Simulation summary

In experiments on Cs2I3O8(IO3) (P21/c), the volume is 19.29 Å³/atom (293 K, diffraction). When Cs2I3O8(IO3) [P63] is calculated with r²SCAN, the cell volume per atom is 18.9 Å³/atom. We ran r²SCAN on Zr3PdZn2 [P4/mmm] and found that its cell volume per atom is 18.4 Å³/atom. We ran r²SCAN on MgRh2Ga4 [P42/mnm] and found that its cell volume per atom is 15.9 Å³/atom. We ran r2SCAN+rVV10 on C16H20AuN4NaO4S6 [P-1] and found that its cell volume per atom is 11.1 Å³/atom. We ran r2SCAN+rVV10 on Sr₂YbSbBr₃ [P4/mmm] and found that its cell volume per atom is 35.2 Å³/atom. When Sc₃Ru₂Ga intermetallic [P4/mmm] is calculated with r²SCAN, the cell volume per atom is 17.1 Å³/atom. We ran r²SCAN on calcium scandium tantalum nitride (Ca₃ScTa₃N₈) [R3̄m] and found that its cell volume per atom is 12.8 Å³/atom. Experiment gives K3PS4 (Pnma) a volume of 26.93 Å³/atom (diffraction). We ran r2SCAN+rVV10 on K₃PS₄ [Pnma] and found that its cell volume per atom is 26.3 Å³/atom. We ran r2SCAN+rVV10 on calcium cadmium bromide (Ca₃CdBr₈) [R3̄m] and found that its cell volume per atom is 31.2 Å³/atom. We ran r²SCAN on Y₄MgPd₅ intermetallic [P4/mmm] and found that its cell volume per atom is 20.4 Å³/atom. When barium lanthanum telluride (Ba₂LaTe₃) [P3̄m1] is calculated with r2SCAN+rVV10, the cell volume per atom is 39.3 Å³/atom. We ran r²SCAN on Nd7Pt3 [P63mc] and found that its cell volume per atom is 29.0 Å³/atom. We ran r²SCAN on praseodymium hafnium fluoride (PrHf₃F₁₅) [R3m] and found that its cell volume per atom is 14.1 Å³/atom. We ran r²SCAN on lanthanum scandium copper silicide (LaScCu₂Si₂) [P3̄m1] and found that its cell volume per atom is 18.4 Å³/atom. We ran r²SCAN on HfNb₃Co₈ intermetallic [P3m1] and found that its cell volume per atom is 13.2 Å³/atom. When magnesium carbide (Mg₂C₃) [C2/m] is calculated with r²SCAN, the cell volume per atom is 10.8 Å³/atom.